According to r²SCAN, silver-site magnesium in Cs$_{3}$Ag$_{3}$P$_{2}$ (space group R$\bar{3}$m, #166) (1 in every 12 substituted) has a cell length a of 6.395 Å, a c of 21.83 Å, a mean dopant-site bond length (CN = 2) of 2.452 Å and a change in average atomic volume of 0.114 %.
According to r²SCAN, CuInCrS$_{4}$ (space group Imma, #74) has a cell length a of 7.105 Å, a b of 7.285 Å and a c of 10.27 Å.
At the HSE06 level, BeV$_{2}$O$_{6}$ (space group C2, #5) shows a cell length a of 9.277 Å, a b of 3.653 Å and a c of 6.361 Å.
At the r²SCAN level, PdAl$_{4}$Si (space group I4$_{1}$/amd, #141) shows a cell length a of 5.949 Å, a c of 11.78 Å, a ρ$_{calc}$ of 3.863 g/cc, a mean nearest-neighbor separation of 2.544 Å and a shortest interatomic distance of 2.532 Å.
At the r²SCAN level, Ga substituting for Ge in kesterite Cu2ZnGeS4 (space group I-4) (1 in 4) shows a cell length a of 5.295 Å, a c of 10.57 Å, a mean dopant-site bond length (CN = 4) of 2.283 Å and a change in average atomic volume of 0.003 %.
According to r²SCAN, YGa$_{3}$ (space group C2/m, #12) has a cell length a of 10.81 Å, a b of 6.241 Å and a c of 7.697 Å.
According to r²SCAN, Ni substituting for Co in MnCoGa2 (space group P4/mmm) (1 in 8) (remark: doubtful) has a cell length a of 2.796 Å, a c of 6.558 Å, a mean dopant-site bond length (CN = 12) of 2.582 Å and a change in average atomic volume of 0.215 %.
At the r²SCAN level, GaAl4B3P8 (space group Cm) shows a cell length a of 12.70 Å, a b of 7.266 Å and a c of 6.261 Å.
According to HSE06, oxygen-site phosphorus (3-fold site) in β-silver gallium oxide (1 in every 16 substituted) has a cell length a of 5.541 Å, a b of 7.251 Å, a c of 5.643 Å, a mean dopant-site bond length (CN = 2) of 2.303 Å and a change in average atomic volume of 2.569 %.
According to r²SCAN, antimony-site tin (site 1 of 3) in Ga$_{7}$As$_{4}$Sb$_{3}$ (space group P1, #1) (1 in every 6 substituted) has a cell length a of 4.089 Å, a b of 5.930 Å, a c of 14.99 Å, a mean dopant-site bond length (CN = 4) of 2.613 Å and a change in average atomic volume of -0.074 %.
According to r²SCAN, Nb$_{6}$NiCu (space group I4/mmm, #139) has a cell length a of 4.665 Å, a c of 12.00 Å, a ρ$_{calc}$ of 8.646 g/cc, a mean nearest-neighbor separation of 2.758 Å and a shortest interatomic distance of 2.745 Å.
At the rVV10 level, CuMnBr$_{6}$ (space group C2/m, #12) shows a cell length a of 6.342 Å, a b of 10.97 Å and a c of 6.165 Å.
According to r²SCAN, CuAl2-type AgIn$_{2}$ (remark: doubtful: the k-mesh, or the interpolation on it, may be too coarse) has a cell length a of 6.828 Å and a c of 5.787 Å. In the lab, it shows a = 6.883, c = 5.615 Å (CuAl2 type).
At the r²SCAN level, silicon-site gallium (5-fold site) in La$_{2}$AuCu$_{4}$Si$_{3}$ (space group C222, #21) (1 in every 9 substituted) shows a cell length a of 5.993 Å, a b of 5.991 Å, a c of 9.905 Å, a mean dopant-site bond length (CN = 5) of 2.523 Å and a change in average atomic volume of 0.656 %.
At the r²SCAN level, MnBi2GeS6 (space group R3) (remark: not the ground state; doubtful: the run may have ended in a false, metastable or unconverged electronic or spin state) shows a cell length a of 6.697 Å and a c of 17.62 Å.
According to r²SCAN, palladium-site nickel (next to 4 Au, 7 Pd and 1 W) in WPd$_{4}$Au (space group Pmmm, #47) (1 in every 24 substituted) has a cell length a of 2.788 Å, a b of 3.966 Å, a c of 8.246 Å, a mean dopant-site bond length (CN = 12) of 2.769 Å and a change in average atomic volume of -0.639 %.
At the r²SCAN level, RuRh$_{2}$NiAl$_{4}$ (space group Amm2, #38) shows a cell length a of 4.155 Å, a b of 5.963 Å, a c of 8.304 Å, a ρ$_{calc}$ of 7.643 g/cc, a mean nearest-neighbor separation of 2.539 Å and an average distance between Ru and its 8 nearest neighbours of 2.552 Å.
At the r²SCAN level, CrRhAs (space group P$\bar{6}$2m, #189) (remark: not the ground state) shows a cell length a of 6.480 Å, a c of 3.720 Å, a ρ$_{calc}$ of 8.463 g/cc, a mean nearest-neighbor separation of 2.527 Å and a shortest interatomic distance of 2.467 Å. Experiment gives it a = 6.384, c = 3.718 Å (diffraction).
According to r²SCAN, titanium-site chromium in TiAu$_{4}$ (space group C2/m, #12) (1 in every 6 substituted) has a cell length a of 9.217 Å, a b of 3.993 Å, a c of 6.525 Å, a mean dopant-site bond length (CN = 12) of 2.883 Å and a change in average atomic volume of 0.090 %.
At the r²SCAN level, Nb$_{7}$Pt (space group R$\bar{3}$m, #166) shows a cell length a of 9.318 Å and a c of 11.20 Å.
At the r²SCAN level, InAl$_{5}$Sb$_{6}$ (space group Pm, #6) shows a cell length a of 7.643 Å, a b of 4.417 Å, a c of 10.81 Å and a lattice angle β of the conventional cell of 90.02 deg.
According to r²SCAN, iron-site chromium in FePt$_{2}$Zn (space group P4/mmm, #123) (1 in every 8 substituted) has a cell length a of 2.803 Å, a c of 7.174 Å, a mean dopant-site bond length (CN = 12) of 2.735 Å and a change in average atomic volume of 0.455 %.
At the HSE06 level, SrPb$_{2}$F$_{6}$ (space group Immm, #71) shows a cell length a of 4.177 Å, a b of 5.907 Å, a c of 12.52 Å, a ρ$_{calc}$ of 6.622 g/cc, a mean nearest-neighbor separation of 2.535 Å and a shortest interatomic distance of 2.521 Å.
According to r²SCAN, zirconium-site tantalum in Zr$_{2}$Pd$_{9}$Zn (space group P4/mmm, #123) (1 in every 4 substituted) has a cell length a of 3.964 Å, a c of 11.76 Å, a mean dopant-site bond length (CN = 12) of 2.775 Å and a change in average atomic volume of -0.871 %.
At the PBEsol level, Sb substituting for Co in B20 CoSi (space group P213) (6.25% Sb) shows a cell length a of 4.457 Å, a mean dopant-site bond length (CN = 13) of 2.658 Å and a change in average atomic volume of 4.968 %.
According to r²SCAN, yttrium-site rhodium in AlB2-type yttrium diboride (space group P6/mmm, #191) (1 in every 8 substituted) has a cell length a of 3.238 Å, a c of 3.824 Å, a mean dopant-site bond length (CN = 12) of 2.638 Å and a change in average atomic volume of -4.738 %.
At the PBEsol level, copper-site cobalt (site 3 of 4) in AgCu$_{4}$ (space group P4/nmm, #129) (12.5% Co-doped) shows a cell length a of 2.638 Å, a c of 17.75 Å, a mean dopant-site bond length (CN = 12) of 2.609 Å and a change in average atomic volume of -0.656 %.
According to r²SCAN, As substituting for Te in HgZnSTe (space group P63mc) (1 in 8) has a cell length a of 4.225 Å, a c of 13.85 Å, a mean dopant-site bond length (CN = 4) of 2.450 Å and a change in average atomic volume of -1.700 %.
According to PBEsol, Br substituting for Te in Y5Ni2Te (space group Fmmm) (1 in 4) has a cell length a of 10.74 Å, a b of 10.74 Å, a c of 13.05 Å, a mean dopant-site bond length (CN = 10) of 3.263 Å and a change in average atomic volume of -0.091 %.
At the r²SCAN level, Zr substituting for Hg in beta-HgS (space group F-43m) (6.25% Zr) shows a cell length a of 5.982 Å, a mean dopant-site bond length (CN = 4) of 2.440 Å and a change in average atomic volume of 2.230 %.
At the r²SCAN level, oxygen-site selenium (2-fold site) in AuAsO$_{3}$ (space group C2/m, #12) (1 in every 24 substituted) shows a cell length a of 5.004 Å, a b of 8.558 Å, a c of 6.330 Å, a mean dopant-site bond length (CN = 2) of 2.423 Å and a change in average atomic volume of 2.275 %.
At the r²SCAN level, tin-site magnesium in chalcopyrite zinc tin arsenide (space group I$\bar{4}$2d, #122) (1 in every 8 substituted) shows a cell length a of 5.830 Å, a c of 11.83 Å, a mean dopant-site bond length (CN = 4) of 2.602 Å and a change in average atomic volume of -0.636 %.